MgMo3S4 [P1] was studied in r²SCAN+rVV10, where its mass density equals 5.14 g/cm3, its E$_{compound}$ − E$_{competing}$ phases equals -6 meV atom⁻¹ and its cohesive energy per atom equals 5.00 eV/atom. Cd$_3$(CO$_3$)(SeO$_3$)(OH)$_2$ [Pnma, No. 62] was studied in r²SCAN+U, scaled to measurement, where its Mn²⁺ emission energy (r2SCAN+U) equals 1.83 eV. Within HSE, HfZr3O8 [P-1] is found to have a theoretical band gap of 5.28 eV. BaCsGe$_4$Sr$_2$ [Pmmn, No. 59] was studied in r²SCAN, where its mean atomic volume equals 32.4 Å^3/atom. Within r²SCAN+rVV10, S$_4$TiTl$_4$ [P$\bar{4}$3m, No. 215] is found to have a total magnetic moment per atom of 0.00 Bohr magnetons per atom. Sr4Ta2O9 [P21/c] was studied in r²SCAN, where its mean atomic volume equals 14.3 Å^3/atom. InIrLa (11$\bar{2}$1) [P$\bar{6}$2m, No. 189] was studied in r²SCAN (remark: on the IrIn side of (11−21), nearest to Ir), where its r2SCAN energy of CH$_4$ fragments coadsorbed on neighboring sites equals 0.12 eV. As$_2$CoFeTaTi [Pmn2$_1$, No. 31] was studied in GGA-PBEsol, where its total magnetic moment per atom equals 0.00 Bohr magnetons per atom. Sb2Te3 [P-3c1] was studied in r²SCAN+rVV10, where its mean atomic volume equals 34.2 Å^3/atom. As measured, Sb2Te3 (R-3m) has a volume of 31.97 Å³/atom (302 K, diffraction). Within r²SCAN, Ga$_3$MnNb$_{11}$O$_{36}$W [P1, No. 1] is found to have a bulk modulus B$_0$ of 103 GPa. monoclinic vanadium sesquioxide was studied in r²SCAN+U, where its mass density equals 4.91 g/cm3 and its E$_{compound}$ − E$_{competing}$ phases equals -47 meV atom⁻¹. Experiment gives V2O3 (R-3c) a density of 4.87 g/cm³ (293 K). Cu$_2$O$_4$Zr (213) [I4$_1$/a, No. 88] was studied in r²SCAN+U, where its surface formation energy equals 1.53 J/m2. O$_6$SnTi$_2$ [I4$_1$/amd, No. 141] was studied in HSE, where its theoretical band gap equals 3.72 eV. AlCoO$_3$ [P6$_3$/mmc, No. 194] (no spin) was studied in r²SCAN, where its mean atomic volume equals 8.9 Å^3/atom. O$_{25}$W$_9$ [P2/m, No. 10] was studied in HSE, where its mass density equals 7.33 g/cm3 and its E$_{compound}$ − E$_{competing}$ phases equals -4 meV atom⁻¹. thallium metaborate (TlBO$_2$) [P4$_1$, No. 76] was studied in r²SCAN+rVV10, where its mass density equals 6.68 g/cm3, its E$_{compound}$ − E$_{competing}$ phases equals -5 meV atom⁻¹ and its cohesive energy per atom equals 5.57 eV/atom. Within r²SCAN, Co$_3$Fe$_4$Sc (111) [P4/mmm, No. 123] is found to have a surface formation energy of 2.22 J/m2. Within r²SCAN, BaNaO$_6$SnTa (210) [P4/nmm, No. 129] (remark: may be polar) is found to have a surface formation energy of 1.42 J/m2. Within r²SCAN+rVV10, LiNbO3-type magnesium metastannate is found to have a ΔH$_f$ of -2.38 eV/atom. AsB$_2$P [Cmmm, No. 65] was studied in HSE, where its theoretical band gap equals 1.15 eV. The (011) surface of Mg15BeSnSi15As32 [P1] was studied in r²SCAN, where its surface formation energy equals 0.74 J/m2. Within r²SCAN, tungsten trioxide (WO$_3$) [P2$_1$2$_1$2$_1$, No. 19] is found to have a total magnetic moment per atom of 0.00 Bohr magnetons per atom. Within r²SCAN, orthorhombic YTm₂SiO₅N [Cmc2₁, orthorhombic] is found to have a mean atomic volume of 12.6 Å^3/atom. AlGa$_2$S$_4$ [R$\bar{3}$m, No. 166] was studied in r²SCAN+rVV10, where its ΔH$_f$ equals -0.94 eV/atom. H$_5$Li$_4$Rh [I4/m, No. 87] was studied in r²SCAN+rVV10, where its mass density equals 2.87 g/cm3, its cohesive energy per atom equals 2.85 eV/atom and its DOS at E$_F$ equals 0.143 per eV per atom. When H5Li4Rh (orthorhombic, Cmcm) is measured, the density is 2.895 g/cm³ (single crystal, X-ray density from unit cell, single-crystal X-ray diffraction). AgMoO$_8$TeV [P2$_1$/c, No. 14] was studied in r²SCAN, where its bulk modulus B$_0$ equals 40 GPa. As$_2$BaGeO$_6$ [Pa$\bar{3}$, No. 205] was studied in r²SCAN, where its mass density equals 5.33 g/cm3, its E$_{compound}$ − E$_{competing}$ phases equals 152 meV atom⁻¹ and its cohesive energy per atom equals 4.62 eV/atom. Within r²SCAN, Sc2WRe5N12 [Amm2] is found to have a mean atomic volume of 11.4 Å^3/atom. Ge$_3$Sc [Cmcm, No. 63] was studied in r²SCAN, where its theoretical band gap equals 0.00 eV. bismuth oxide (Bi$_2$O$_3$) [I2$_1$3, No. 199] was studied in r²SCAN, where its ΔH$_f$ equals -1.19 eV/atom. In the lab, Bi2O3 (monoclinic, P21/c) shows a formation enthalpy of -574 kJ/mol, or -1.19 eV/atom (298 K). Within GGA-PBEsol, CaIrNi (011) [Imma, No. 74] (no spin) is found to have a surface formation energy of 1.79 J/m2. Within r²SCAN, B$_{16}$MgN$_{16}$ [R3m, No. 160] is found to have a shear modulus of 358 GPa and a modulus of elasticity of 807 GPa.